NaGaSi2O6 (space group C2/c, No. 15); a learned potential, quasi-harmonic to first order, on a structure that the potential relaxed and DFT didn't; orientationally averaged coefficient of linear thermal expansion α at 300 K from a machine-learned interatomic potential 6.6 10⁻⁶/K; linear thermal expansivity α averaged over 300–1000 K with a machine-learned force field 8.1 10⁻⁶/K; average Grüneisen parameter at 300 K from a machine-learning potential 0.97; thermal pressure coefficient αK_T at 300 K (MLIP) 2.55 MPa/K; vs expt.: linear thermal expansion coefficient = 7.27 10⁻⁶/K (single crystal, 295 K, single-crystal X-ray diffraction)